DFT results

When ScSi (Cmcm) is measured, a = 3.988, b = 9.882, c = 3.659 Å (powder, experimental cell quoted from ICSD 42946, on the paper's own axes). We ran AM05 on CrB-type scandium monosilicide and found that its lattice parameter a is 3.943 Å, its lattice constant b is 9.821 Å and its lattice parameter c is 3.637 Å.
As measured, Co2FeGa (Fm-3m) has a saturation moment per atom of 1.29 μB. We ran DFT-LDA on Co2FeGa in Fm-3m and found that its net magnetization is 1.22 μ_B/atom.
Experimentally, Mg2Sn (Fm-3m) has a band gap of 0.33 eV (antifluorite, 0 K). When antifluorite magnesium stannide (r2SCAN-optimized structure) is calculated with r2SCAN with independent particles and HSE06's gap, where absorption reaches 1 per μm (remark: by direct transitions alone, 1.85 eV above the indirect gap), the computed optical bandgap is 2.05 eV.
In the lab, TlCl (Pm-3m) shows a smallest direct gap of 3.42 eV. We ran QSGW with the vertex on TlCl in Pm-3m (on the r2SCAN+rVV10 structure) and found that its computed smallest direct gap is 3.91 eV.
Experimentally, GdSi (Pnma) has a volume of 22.12 Å³/atom (diffraction). We ran GGA-PBE on gadolinium monosilicide in Pnma, #62 and found that its volume is 22.4 Å3/atom.
In the lab, Na (Im-3m) shows a = 4.29 Å (cubic). We ran r2SCANh on bcc sodium and found that its lattice parameter a is 4.224 Å.
In experiments on MoSe2 (P63/mmc), the formation enthalpy is -234.4 kJ/mol, or -0.8098 eV/atom (298 K, fluorine combustion calorimetry). When 2H-MoSe2 in P63/mmc is calculated with BEEF-vdW, the formation enthalpy is -0.63 eV per atom.
As measured, PdSe2 (Pbca) has a = 5.77, b = 5.91, c = 7.73 Å (orthorhombic puckered pentagonal layered, single crystal, 300 K, Pbca setting, single-crystal X-ray diffraction, on the paper's own axes). We ran r²SCAN on orthorhombic palladium diselenide in Pbca, #61 and found that its lattice parameter a is 5.763 Å, its lattice constant b is 5.905 Å and its lattice parameter c is 8.142 Å.
When CuGaS2 (I-42d) is measured, the refractive index is 2.67 (chalcopyrite) and the size of the birefringence is 0.0057 (ne < no). When chalcopyrite CuGaS2 in I-42d is calculated with r²SCAN (remark: of the electrons alone, at long wavelengths), the refractive index is 2.71 and the birefringence magnitude is 0.00460.
As measured, Mg3(BO3)2 (Pnnm) has a refractive index of 1.6514 (kotoite, single crystal, at 589 nm, least principal value, artificial crystal, prism). We ran r2SCANh on kotoite (magnesium orthoborate) (remark: of the electrons alone, at long wavelengths) and found that its refractive index is 1.64 and its birefringence magnitude is 0.0183.
When farringtonite Mg3(PO4)2 in P21/c is calculated with LAK, the computed energy band gap is 5.75 eV.
When iron pyroborate in P1̄, #2 is calculated with rVV10 (remark: in its own antiferromagnetic order), the net magnetization is 0.00 μ_B/atom.
Experimentally, FeGa3 (P42/mnm) has a volume of 16.07 Å³/atom (diffraction). We ran GGA-PBEsol on iron trigallide in P4₂/mnm, #136 and found that its volume is 15.4 Å3/atom.
When cadmium antimonide in Pbca, #61 is calculated with MS2, the elastic constant C33 is 74.6 GPa, the elastic constant C44 is 12.8 GPa and the elastic constant C66 is 21.6 GPa.
We ran optB88-vdW on corundum-type Mg₄Ta₂O₉ in P3̄c1, #165 and found that its formation enthalpy is -3.13 eV per atom.
When SrIn₂As₂ in P6₃/mmc, #194 is calculated with vdW-DF3-opt2, the isotropic shear modulus is 29.3 GPa, the polycrystalline Young's modulus E is 72.6 GPa, the isotropic transverse contraction ratio is 0.240, the elastic constant C11 is 87.8 GPa, the elastic constant C12 is 25.6 GPa and the elastic constant C13 is 26.9 GPa.
When rock-salt niobium(IV) carbide in Fm3̄m, #225 is calculated with revPBE+D3 (remark: the same as without the splitting, since it is a metal in revPBE+D3), the highest Γ phonon frequency (with NAC) is 556 cm^-1.
In the lab, Li2In2GeSe6 (Cc) shows a volume of 25.68 Å³/atom (296 K, diffraction). When Li2In2GeSe6 in Cc is calculated with HSE06+D3, the volume is 24.4 Å3/atom.
When olivine lithium ferrophosphate is calculated with HSEsol, the static k value is 8.2.
When ytterbium hexaboride in Pm3̄m, #221 is calculated with r2SCANh, the formation enthalpy is -0.49 eV per atom.
When HfAu₃ in Pmmn, #59 is calculated with GGA-PBEsol, the formation enthalpy is -0.53 eV per atom.
In experiments on LiAlO2 (P41212), the volume is 10.52 Å³/atom (diffraction). We ran BLYP on γ-lithium metaaluminate and found that its volume is 10.9 Å3/atom.
In experiments on FeCr2O4 (Fd-3m), a = 8.37 Å (H1_1 (spinel type), diffraction). When spinel iron(II) chromite is calculated with rev-vdW-DF2, the lattice parameter a is 8.325 Å.
In the lab, Li2In2GeS6 (Cc) shows an optical gap of 3.45 eV (at an unstated temperature). When Li₂In₂GeS₆ in Cc, #9 (r2SCAN-optimized structure) is calculated with an optimally tuned hybrid with spin-orbit coupling, the computed energy band gap is 3.82 eV.